First-principles data

titanium vanadium germanide TiV2Ge2 [P4/mbm] | PBEsol | formation energy: -0.45 eV/atom
hafnium zinc nitride Hf3Zn3N [Fd-3m] | PET-OMat-S (machine-learned potential) | formation energy: -0.75 eV/atom
barium copper oxide BaCuO4 [P-1] | PBEsol | formation energy: -1.24 eV/atom
thallium cadmium indium bromide TlCdInBr6 [P312] | HSE06 | formation energy: -1.03 eV/atom
magnesium hafnium platinum antimonide MgHfPt2Sb2 [I-42d] | PBEsol | formation energy: -0.85 eV/atom
intermetallic Hf6HgPb2 [P-62m] | HSE06 | formation energy: -0.10 eV/atom
SnZn2GeAsSb3 [P1] | PET-OMat-S (machine-learned potential) | formation energy: -0.05 eV/atom
intermetallic FePd2Cu [P4/mmm] | SevenNet-0 (machine-learned potential) (remark: doubtful: it relaxed to a cell whose proportions differ from the given one's by over 8%) | formation energy: -0.09 eV/atom
copper indium aluminum telluride Cu2InAlTe4 [I-4] | PBEsol+D3(BJ) (remark: doubtful: it includes the strain energy of another functional's geometry) | formation energy: -0.08 eV/atom
TiSiO4 [P21/c] | optPBE-vdW (remark: doubtful: it includes the strain energy of another functional's geometry) | formation energy: -2.95 eV/atom
Rb2CuAuCl6 [I4/mmm] | PBEsol | formation energy: -1.14 eV/atom
lanthanum rhodium phosphide LaRhP [I4_1md] | r2SCAN+SOC | formation energy: -1.40 eV/atom
gamma-caesium lead triiodide [Pnma] | PBEsol | formation energy: -1.21 eV/atom; vs measured: formation enthalpy -538.9 kJ/mol, or -1.117 eV/atom (solution calorimetry in DMSO)
Cs2NaLiGe2F12 [C2] | optB88-vdW (remark: doubtful: it includes the strain energy of another functional's geometry) | formation energy: -2.90 eV/atom
intermetallic Ni3Ag6In2 [C2/m] | BEEF-vdW (remark: doubtful: it includes the strain energy of another functional's geometry) | formation energy: 0.15 eV/atom
Pt2Ni2CuRu3 [I4mm] | PBEsol | formation energy: 0.12 eV/atom
intermetallic Ti2NbPd8 [C2/m] | optB88-vdW (remark: doubtful: it includes the strain energy of another functional's geometry) | formation energy: -0.54 eV/atom
YFeF6 [Fm-3m] | HSE06 (remark: doubtful: it includes the strain energy of another functional's geometry) | formation energy: -3.51 eV/atom
lanthanum indium telluride La4InTe3 [I4/mmm] | BLYP (remark: doubtful: it includes the strain energy of another functional's geometry) | formation energy: -1.33 eV/atom
intermetallic La2Ni3Pd2Au2 [Fmm2] | PBEsol | formation energy: -0.52 eV/atom
sodium thorium arsenide Na2ThAs2 [P-3m1] | HSE06 | formation energy: -1.00 eV/atom
Ta2RuCoSi2 [R-3m] | PBEsol | formation energy: -0.18 eV/atom
Al2Ga4N3As2P [R3] | SevenNet-l3i5 (machine-learned potential) | formation energy: -0.31 eV/atom
intermetallic Ti4InAg5Al6 [Fmmm] | MACE-MPA-0 (machine-learned potential) | formation energy: -0.19 eV/atom
Sc6RuTeSe [P-6] | PBEsol | formation energy: -0.81 eV/atom
zirconium tin selenide ZrSnSe4 [Pmn2_1], sheet, 1 layer thick | HSE06+D3(BJ) (remark: doubtful: it includes the strain energy of another functional's geometry) | formation energy: -0.78 eV/atom
tetragonal YOCl [P4/nmm] | MACE-MPA-0 (machine-learned potential) | formation energy: -3.20 eV/atom; vs measured: formation enthalpy -1020 kJ/mol (powder, 298 K, oxide melt drop solution calorimetry)
cobalt telluride Co5Te6 [R-3] | HSE06 (remark: doubtful: it includes the strain energy of another functional's geometry) | formation energy: -0.02 eV/atom
InGaSSe [Cm] | rev-vdW-DF2 | formation energy: -0.55 eV/atom
NaLiY2F8 [Cmcm] | PBEsol | formation energy: -3.74 eV/atom
In2Cd4CuNaS8 [Amm2] | LDA (remark: doubtful: it includes the strain energy of another functional's geometry) | formation energy: -0.72 eV/atom
Sc8AsP3Sb4 [I4/mmm] | r2SCAN+SOC | formation energy: -1.30 eV/atom